DFT results

trigonal Fe6CoRhPt (P-3m1, trigonal)
functional: r2SCAN
calculated energy band gap: 0.00 eV

orthorhombic Mg2ZrAu (Pnma, orthorhombic)
functional: r2SCAN
calculated energy band gap: 0.00 eV

monoclinic PbTiO3 (P2/c, monoclinic)
functional: G0W0 with spin-orbit coupling
calculated energy band gap: 4.55 eV

Zn2SnSb2 (Cmcm)
functional: r2SCAN+rVV10
calculated energy band gap: 0.00 eV

orthorhombic ThTe2 (Immm, orthorhombic)
functional: HSE06
calculated energy band gap: 0.00 eV

YIrO4 (P21/c)
functional: HSE06
calculated energy band gap: 1.19 eV

rhombohedral TiGeO3 (R-3, rhombohedral)
functional: HSE06 with spin-orbit coupling
calculated energy band gap: 1.84 eV

trigonal BaCd2P2 (P-3m1, trigonal)
functional: HSEsol
calculated energy band gap: 1.50 eV
lab value: band gap = 1.46 eV (powder, photoluminescence)

monoclinic BiSe2 (C2/m, monoclinic)
functional: HSE06
calculated energy band gap: 1.43 eV

rhombohedral Na5PI2 (R-3m, rhombohedral)
functional: r2SCAN
calculated energy band gap: 0.63 eV

triclinic C14H6N6Se (P-1, triclinic)
functional: HSE06
calculated energy band gap: 1.07 eV

orthorhombic MnFe2Ge2 (Pmma, orthorhombic)
functional: r2SCAN
calculated energy band gap: 0.00 eV